Simulation summary

VRhCd2 (Fm-3m, cubic) by MACE-MPA-0 (machine-learned potential) => shear modulus (Hill average) 32.15 GPa, Young's modulus (Hill average) 86.98 GPa, elastic constant C11 105.0 GPa, elastic constant C12 95.32 GPa, elastic constant C44 85.45 GPa, Poisson's ratio (Hill average) 0.353
KLaPdO3 (C2/m, monoclinic), -0.8% equibiaxial strain in (010) by DFT (PBE) => lattice constant a 13.40 Å, lattice constant b 4.015 Å, lattice constant c 7.565 Å, density 5.629 g/cm³, mean distance to the nearest neighbour 2.205 Å, shortest distance from Pd to its first shell of neighbours 2.023 Å
Sr2MnVO6 (P4/mmm, tetragonal), at p = 4 GPa by DFT (PBEsol) (remark: doubtful) => largest spin moment on one atom 2.630 μB
ferroelectric lithium metatantalate, +1% equibiaxial strain in (0001) by PET-MAD-S 1.6 (machine-learned potential) => volume 10.6 Å³ per atom; vs measured: unstrained LiTaO3 (R3c): volume 10.57 Å³/atom (293 K, diffraction)